Q: What does GW (G0W0 from PBEsol) give for rhombohedral LiPO$_{3}$ [R3m]?
A: The computed smallest direct gap is 6.743 eV.

Q: What does PET-OMat-S (machine-learned potential) give for Be12Co [I4/mmm]?
A: The average volume per atom is 8.0 Å³/atom.

Q: What does PBE0 give for zinc-blende SnC [F-43m]?
A: The computed smallest direct gap is 2.299 eV.

Q: What does GGA-PBEsol give for CuNi2O4 [Fd-3m] (+0.8% biaxial strain in the (001) plane)?
A: The calculated density is 6.141 g/cm³, the average nearest-neighbor distance ⟨d$_{NN}$⟩ is 1.914 Å, the minimum first-shell distance around O is 1.910 Å and the first-shell O bond distance (max.) is 1.940 Å.

Q: What does GGA-PBE give for monoclinic Ni$_{2}$PI [Cm]?
A: The minimum first-shell distance around I is 2.522 Å and the first-shell I bond distance (max.) is 2.522 Å.

Task: estimate the LAK result for NaLaZr2O6 [Pmma] (Pmma order with 33% unlike pairs) (remark: doubtful: it includes the strain energy of another functional's geometry).
Answer: energy difference ΔE with respect to the Imm2 ordered configuration -28.85 meV/atom

Q: What does GW (G0W0 from PBE) give for cubic Li$_{2}$O [Fm-3m] (+3.6% biaxial strain in the (110) plane, other dimensions held)?
A: The computed band gap is 7.08 eV.
When unstrained Li2O (Fm-3m) is measured, the optical gap is 6.6 eV (optical absorption).

Q: What does GGA-PBEsol give for tetragonal BiLiCs$_{2}$Br$_{6}$ [P4/mmm]?
A: The lowest zone-centre optic mode frequency (negative when imaginary) is -33.40 cm-1.

Q: What does RPBE give for LiLaTiO4 [P4/nmm] (-2.25% biaxial strain in the (001) plane, other dimensions held)?
A: The computed smallest direct gap is 2.568 eV.

Q: What does PET-OMat-S (machine-learned potential) give for Ta2VCN2 [Amm2]?
A: The ΔE$_{f}$ is -0.85 eV atom⁻¹.

Task: estimate the r²SCAN result for Fe4Ni [R-3m].
Answer: density of states N(E) averaged over approximately E$_{F}$ ± 0.2 eV 0.631 states/eV per atom, spin polarisation in the vicinity of the Fermi level -58.68 % and highest spin moment of any atom 2.900 μB

Q: What does GGA-PBEsol give for tetragonal ordered Ba0.5Ca0.5NbO3 [#123]?
A: The bulk elastic modulus is 189 GPa.